{"formula": "TaAu3", "sg": "P4/nmm", "xc": "r2SCAN", "volume [Å³/atom]": 18}
{"formula": "Hf2AlC MAX phase", "case": "(10-10)-oriented surface", "xc": "PBEsol", "surface energy [J/m2]": 2.1}
{"formula": "Pd4Au3", "sg": "R-3m", "xc": "PBEsol", "density [g/cm³]": 15.44, "energy above competing phases [meV/atom]": 73, "states at Fermi level [per eV per atom]": 1.32}
{"formula": "PaCl4F", "sg": "I4/m", "xc": "a fit to the RPA's screening (on r2SCAN's bands)", "inverse range of the screening [Å⁻¹]": 1.26}
{"formula": "YbNi4P2", "sg": "P42/mnm", "xc": "r2SCAN", "density [g/cm³]": 8.89, "energy above competing phases [meV/atom]": 0, "cohesive energy [eV/atom]": 4.73}
{"formula": "TaNb4Sb2", "sg": "I4/mmm", "case": "start: r²SCAN", "xc": "G0W0@r2SCAN", "lifetime of electrons at 2 eV by G0W0 [fs]": 9.4, "inelastic mean free path of electrons at 2 eV by G0W0 [nm]": 3.3, "lifetime of holes at 2 eV by G0W0 [fs]": 4.1, "inelastic mean free path of holes at 2 eV by G0W0 [nm]": 1.0, "inelastic mean free path of electrons at 5 eV by G0W0 [nm]": 0.82}
{"formula": "Sc2AlN", "sg": "C2/c", "xc": "r2SCAN", "bulk modulus [GPa]": 110}
{"formula": "Y3InO6", "sg": "R-3", "case": "gap: G0W0", "xc": "MPB, on r2SCAN with the gap of G0W0@r2SCAN", "shortest wavelength at which a waveguide's dispersion is anomalous [nm]": 574}
{"formula": "Zn3Cr3O8", "sg": "C2/m", "xc": "HSEsol", "density [g/cm³]": 5.64, "energy above competing phases [meV/atom]": 47}
{"formula": "ordered Mg0.4Cd0.2Zn0.4Te", "sg": "I-4m2", "case": "(0 0 1)-oriented surface", "xc": "r2SCAN+rVV10", "remark": "may be polar", "surface energy [J/m2]": 1.4}
{"formula": "TmVO4", "sg": "I41/amd", "experimental value": "band gap 3.7 eV (optical measurement)", "xc": "r2SCAN", "remark": "4f levels left out", "calculated band gap [eV]": 3.3}
{"formula": "Sc3Mo4", "sg": "R-3m", "case": "(02-27)-oriented surface", "xc": "r2SCAN", "surface energy [J/m2]": 1.7}
{"formula": "SrAu2O4", "sg": "I41/a", "xc": "r2SCAN0", "calculated least direct gap [eV]": 4.39, "density [g/cm³]": 9.39, "energy above competing phases [meV/atom]": -203}
{"formula": "CuBe2GaTe4", "sg": "I-42m", "xc": "strained cells' levels (r2SCAN, without spin-orbit coupling)", "holes' deformation potential [eV]": 1.6}
{"formula": "Mg5VN5", "sg": "Pbcm", "xc": "r2SCAN", "formation energy [eV/atom]": -1.0}
{"formula": "Nd6Zn5", "sg": "I4/mmm", "xc": "r2SCAN", "mean ε2 of the transitions between bands from 800 to 2500 nm": 36.6, "mean absorption of a small sphere in water from 700 to 1350 nm [μm² per μm³]": 5.4, "mean absorption of a small sphere in water from 400 to 700 nm [μm² per μm³]": 16.4}
{"formula": "AgCr2Te4", "sg": "Fd-3m", "xc": "r2SCAN", "mean ε2 of the transitions between bands from 800 to 2500 nm": 12.3, "mean absorption of a small sphere in water from 700 to 1350 nm [μm² per μm³]": 9.1, "mean absorption of a small sphere in water from 400 to 700 nm [μm² per μm³]": 13.3}
{"formula": "Bi3SbO7", "sg": "Cmcm", "xc": "r2SCAN", "density [g/cm³]": 8.86, "energy above competing phases [meV/atom]": 40, "cohesive energy [eV/atom]": 4.05}
{"formula": "Ca4Cu", "sg": "C2/m", "case": "(1 0 0)-oriented surface", "xc": "r2SCAN", "surface energy [J/m2]": 0.5}
{"formula": "ZnTe", "experimental value": "volume 28.22 Å³/atom (diffraction)", "xc": "r2SCAN", "volume [Å³/atom]": 29}
{"formula": "NbTe5", "sg": "Cmcm", "case": "(010) surface", "xc": "r2SCAN+rVV10", "work function [eV]": 4.2}
{"formula": "CsVN2", "sg": "Fd-3m", "xc": "r2SCAN", "density [g/cm³]": 4.89, "energy above competing phases [meV/atom]": -198, "cohesive energy [eV/atom]": 4.70}
{"formula": "SmAgO2", "sg": "R-3m", "xc": "Boltzmann equation in the hybrid HSE06", "share of the lattice thermal conductivity that is tunnelling between modes at 300 K by the Boltzmann equation in HSE06 [%]": 0.60, "ratio of the best direction's lattice thermal conductivity to the worst's at 300 K by the Boltzmann equation in HSE06": 1.43, "lattice thermal conductivity in its worst direction at 300 K by the Boltzmann equation in HSE06 [W/(m K)]": 13.81, "mean width of the phonons, as a share of their frequency, in HSE06 at 300 K [%]": 1.4, "mean lattice thermal conductivity in HSE06 at 300 K [W/(m K)]": 15.81}
{"formula": "BaSrMgWO6", "sg": "F-43m", "xc": "HSE06", "formation energy [eV/atom]": -2.8}
{"formula": "KTaB2O6", "sg": "Pmn21", "xc": "HSE06", "magnetic moment [μB/atom]": 0.0}
{"formula": "YCu2Ge2", "sg": "I4/mmm", "xc": "r2SCAN", "shear modulus [GPa]": 62, "Young's modulus [GPa]": 156}
{"formula": "Sr3WN3", "sg": "P63/m", "xc": "r2SCAN", "bulk modulus [GPa]": 61}
{"formula": "stannite CuZn2InS4", "sg": "I-42m", "xc": "DD-RSH-CAM with spin-orbit coupling", "calculated band gap [eV]": 2.7}
{"formula": "K3I2Br", "sg": "P-3m1", "xc": "r2SCAN", "shear modulus [GPa]": 7, "Young's modulus [GPa]": 18}
{"formula": "BiSb2Te3", "sg": "P-3m1", "xc": "HSE06+D3", "volume [Å³/atom]": 31}
{"formula": "BaCu2O2", "sg": "I41/amd", "xc": "HSEsol", "calculated band gap [eV]": 2.5}
{"formula": "Na2USe3", "sg": "C2/m", "xc": "r2SCAN+rVV10", "formation energy [eV/atom]": -1.5}